DFT results

With LDA, we obtain for ordered MgScAl0.5Ga0.5O4 in Pm a density of 4.026 g/cm³, a mean distance to the nearest neighbour of 1.926 Å, a lattice constant a of 5.614 Å, a lattice constant b of 3.240 Å, a lattice constant c of 8.445 Å and a β of the conventional cell of 102.8 °.
With GGA-PBEsol, we obtain for ordered Ta0.5Nb2.5S2O2 in Pm a density of states within about 0.4 eV of the Fermi level of 0.382 states/eV per atom.
Calculations on Ta substituting for Zr in SiZrO4 in I-4m2 (under -3.6% of biaxial strain in the (001) plane (on the ordered crystal's own axes), 1 in 5) with GGA-PBE yield a substitution energy of 3.1 eV.
Calculations on S_Se in La2O2Se in P-3m1 (substituted fraction x = 1/6) with GGA-PBEsol yield a lattice constant a of 4.046 Å, a lattice constant c of 7.061 Å, a mean distance from the doped site to its 6 nearest neighbours of 3.058 Å and a change in volume per atom of -0.737 %.
Calculations on a sheet of ZnCd2Cl6 in C2/m (N = 2 layers) with revPBE+D3(BJ) yield an ionization energy of 7.8 eV.
Calculations on CdCl2 in P-4m2 with PBEsol+D3(BJ) yield a calculated widest gap near the Fermi level of 2.821 eV and a calculated gap between filled and empty levels of 2.821 eV. In experiments on CdCl2 (phase not stated), the band gap is 6.7 eV (35 K, approximate, onset of interband transition above exciton peak, reflectance).
With revPBE, we obtain for the (001) surface plane of Al4Ti in Immm (film 21.1 angstroms in thickness) a density of states within about 0.2 eV of the Fermi level of 0.772 states/eV per atom.
With MACE-MPA-0+D3(BJ) (machine-learned potential), we obtain for In2CdSe3S in P1 a formation energy of -0.6 eV per atom.
With GGA-PBE, we obtain for Cl_Se (site 2 of 5) in ordered HfSnS1.5Se2.5 in Pm (substituted fraction x = 1/10) (remark: doubtful) a net spin moment of the cell of 0.445 μB and a largest spin moment on one atom of 0.140 μB.
With GGA-PBE, we obtain for Mo_V (8-fold site) in D88 V5Si3 (substituted fraction x = 1/20) (remark: doubtful) a net spin moment of the cell of 1.34 μB.
With GGA-PBE, we obtain for V_W^{0} in a sheet of ordered Ta0.5Nb0.5WS4 (simulation box of 36 atoms) a work function of 5.9 eV.
With optB86b-vdW, we obtain for the (10-11) surface plane of A7 Sb (film 7.2 angstroms in thickness) a calculated band gap of 0.0 eV. In experiments on bulk Sb (amorphous), the band gap is 0.1 eV.
Calculations on Cd3SeTe2 in Imm2 with GGA-PBEsol yield a calculated band gap of 0.3 eV.
Calculations on V_N^{0} (site 2 of 7) in GaIn3Sc3N7 in Cm (simulation box of 42 atoms) with GGA-PBE (remark: doubtful) yield a net spin moment of the cell of 0.034 μB and a largest spin moment on one atom of 0.004 μB.
With HSE06@PBE, we obtain for a sheet of SnGeSeTe in P21/m (2 layers) an ionization energy of 4.8 eV.
With SevenNet-l3i5 (machine-learned potential), we obtain for Cd_Pb in PbZnPd6 in P4/mmm (substituted fraction x = 1/4) a substitution energy of 0.0 eV.
Calculations on Sn3GeAsS2Cl in Pm with LDA yield a density of states within about 0.4 eV of the Fermi level of 0.114 states/eV per atom and an energy of mixing from Sn4AsS2Cl and Ge4AsS2Cl in the Pm structure of -18.68 meV/atom.
Calculations on a sheet of ordered Hf0.5Zr0.5SeTe in P2/m (N = 2 layers) with PBE+D3(BJ) yield a cleavage energy of 0.5 J/m².
Calculations on a sheet of ordered PtS0.5Te0.5 in R3m (N = 3 layers) with PBE+D3(BJ) yield a mean distance to the nearest neighbour of 2.467 Å, a height between the outermost atoms of 16.73 Å and a mean spacing of the layers of 6.402 Å.
Calculations on the (110) surface plane of chalcopyrite InLiTe2 (film 11.5 angstroms in thickness) with rev-vdW-DF2 yield an electron affinity of 4.2 eV.
With vdW-DF, we obtain for Sr_Sc in double perovskite NbScBa2O6 (substituted fraction x = 1/4) (remark: doubtful: it includes the strain energy of another functional's geometry) a substitution energy of 5.3 eV.
With PBE+D3(BJ), we obtain for Se substituting for S (site 4 of 4) in Mo3ReS8 in Pmm2 (1 in 16) a density of states within about 0.4 eV of the Fermi level of 0.212 states/eV per atom.
Calculations on the (100) surface plane of AlNiCo2 in I4/mmm (film 3.5 angstroms in thickness) with GGA-PBEsol yield a work function of 4.6 eV.
Calculations on a neutral O vacancy (site 2 of 6) in MgZn2O3 in P3m1 (36-atom cell) with HSEsol yield a calculated widest gap near the Fermi level of 2.605 eV and a calculated gap between filled and empty levels of 2.605 eV. Experiment gives MgZn2O3 (alloy, P63mc) a band gap of 3.99 eV (film, optical transmission).